Computed values

We ran r2SCAN+rVV10 on YGdSe₂S in Cmcm and found that its mean atomic volume is 24.7 Å3/atom.
We ran r2SCAN+U on MnNi₂O₃ in P3̄m1 and found that its mean atomic volume is 9.7 Å3/atom.
We ran r2SCAN0 on potassium calcium fluoride in R3c and found that its mean atomic volume is 16.6 Å3/atom.
We ran r²SCAN on Cr₃GeN in P4̄2₁m and found that its mean atomic volume is 12.6 Å3/atom. As measured, it has a volume of 11.59 Å³/atom (diffraction).
We ran r²SCAN on TaNiIr2 in P4/mmm and found that its mean atomic volume is 14.1 Å3/atom.
When CsLiHfO3 in Cmcm is calculated with r2SCAN+rVV10, the mean atomic volume is 15.4 Å3/atom.
When Pb₂BaSb₂ in P3̄m1 is calculated with optB86b-vdW, the mean atomic volume is 37.7 Å3/atom.
We ran r²SCAN on Sm3InN in Pm-3m and found that its mean atomic volume is 24.1 Å3/atom. Experiment gives Sm3InN (Pm-3m) a volume of 23.64 Å³/atom (diffraction).
When CsClF₂ in Ibam is calculated with r²SCAN, the mean atomic volume is 23.2 Å3/atom.
We ran r2SCAN+rVV10 on Ba₂SbI in R3̄m and found that its mean atomic volume is 45.2 Å3/atom.
When Ag₂CsF₇ in Pbcn is calculated with r²SCAN, the mean atomic volume is 18.9 Å3/atom.
We ran r²SCAN on In₇Ni₃Na₂ in P3̄m1 and found that its mean atomic volume is 21.8 Å3/atom.
We ran r²SCAN on RhOs₂Pa₃P₃ in I4₁md and found that its mean atomic volume is 18.6 Å3/atom.
When Mg2IrGa in Fm-3m is calculated with r²SCAN, the mean atomic volume is 15.8 Å3/atom.
When InNi₂La₂ in Cmmm is calculated with r²SCAN, the mean atomic volume is 23.1 Å3/atom.
When BaS₂O₃ in P2₁/m is calculated with r2SCAN+rVV10, the mean atomic volume is 18.6 Å3/atom.
When RbFe(SO4)2 in C2/m is calculated with r²SCAN, the mean atomic volume is 15.5 Å3/atom.
When Ba₃BS₄Cl in I4/mcm is calculated with GGA-PBE, the mean atomic volume is 25.3 Å3/atom.
When Mg₂CeC₂ in P3̄m1 is calculated with r²SCAN, the mean atomic volume is 15.0 Å3/atom.
We ran GGA-PBE on Eu₂PI in R3̄m and found that its mean atomic volume is 31.6 Å3/atom. In experiments on Eu2PI (R-3m), the volume is 32.98 Å³/atom (diffraction).
We ran r2SCAN+U on Tl2NiF4 in I4/mmm and found that its mean atomic volume is 16.5 Å3/atom.
When Er₂Cl₃ in C2/m is calculated with vdW-DF3-opt2, the mean atomic volume is 24.4 Å3/atom.
We ran GGA-PBE on CsTaN2 in I-42d and found that its mean atomic volume is 21.8 Å3/atom.
We ran r²SCAN on MnCoPtAl in F-43m and found that its mean atomic volume is 13.2 Å3/atom.
We ran r²SCAN on Ga₄Mn₂Mg in P4/mbm and found that its mean atomic volume is 16.1 Å3/atom.
When silicon in C2/c (nonmagnetic calculation) is calculated with GGA-PBE, the mean atomic volume is 17.6 Å3/atom. When Si (Fd-3m) is measured, the volume is 20.02 Å³/atom (diffraction).
When potassium hydrogen selenite in P1̄ is calculated with r2SCAN+rVV10, the mean atomic volume is 13.7 Å3/atom.
When calcium zirconate in Cc (nonmagnetic calculation) is calculated with r²SCAN, the mean atomic volume is 13.0 Å3/atom. As measured, CaZrO3 (Pm-3m) has a volume of 12.99 Å³/atom (diffraction).
When CaPdIn in P-62m is calculated with r²SCAN, the mean atomic volume is 22.5 Å3/atom.
We ran r²SCAN on Ga₂Mg in P6₃/mmc and found that its mean atomic volume is 18.4 Å3/atom. In experiments on it, the volume is 19.01 Å³/atom (diffraction).
We ran r2SCAN+rVV10 on KAgTe in P4/nmm and found that its mean atomic volume is 29.7 Å3/atom.
When Cl₆O₇ in C2 is calculated with r2SCAN+D4, the mean atomic volume is 19.5 Å3/atom.